When BiRh2Te(10-10) [P-6m2] is calculated with RPBE, the adsorption energy of H by RPBE is -0.41 eV, the adsorption energy of CO by RPBE is -1.51 eV and the adsorption energy of H less that of CO by RPBE is 1.10 eV.

We ran HSE06 on poitevinite (CuSO4·H2O) and found that its computed band gap is 4.21 eV.

When Al3GaN4 [Cmcm] is calculated with HSE06, the volume is 11.1 Å³ per atom.

When LaSrSiO3N(001) [Pnma] is calculated with r2SCAN, the surface energy is 0.76 J/m².

We ran an optimally tuned hybrid (PBE-based) on ThBaAs2 [P63/mmc] and found that its tuned share of exact exchange at short range is 24.8 % and its spread of the Wannier function that it's tuned on is 4.35 Å².

When Zr8In2N9 [P-6m2] is calculated with r2SCAN, for its lowest face, the surface energy is 0.28 J/m² and the work function is 3.84 eV.

When Hf4CsO7N [C2/c] is calculated with PBEsol, the formation energy is -3.04 eV per atom.

We ran evGW0 from r2SCAN on anatase (titania) and found that its least direct gap by evGW0 is 4.52 eV. In the lab, it shows a smallest direct gap of 3.98 eV (anatase, experiment quoted from earlier work).

We ran r2SCAN+rVV10 on SnCaF6 [P-31c] and found that its density is 3.79 g/cm³, its energy above competing phases is -71 meV/atom and its cohesive energy is 4.69 eV/atom.

When TiLuCaO4F [Pnma] is calculated with HSE06, the volume is 13.5 Å³ per atom.

We ran r2SCAN on NbTi3LaN5 [Pmm2] and found that its density is 6.50 g/cm³, its energy above competing phases is 61 meV/atom, its cohesive energy is 6.52 eV/atom and its states at Fermi level is 0.37 per eV per atom.

When the (01-12) surface of BaZnO2 [P3121] is calculated with r2SCAN, the adsorption energy of whole H2 in r2SCAN is -0.11 eV.

When tantalum metal [I-43m] is calculated with r2SCAN, the net magnetic moment is 0.00 μB per atom.

When AlGa2InO6(010) [Pna21] is calculated with r2SCAN+rVV10, the semilocal ionisation energy is 8.18 eV and the semilocal electron affinity is 5.05 eV.

We ran r2SCAN+rVV10 on Bi2Ta5Te2 [P4/mmm] and found that its formation energy is -0.15 eV per atom.

When RaSiSe3 [Pnma] is calculated with r2SCAN, the density is 5.51 g/cm³ and the energy above competing phases is 42 meV/atom.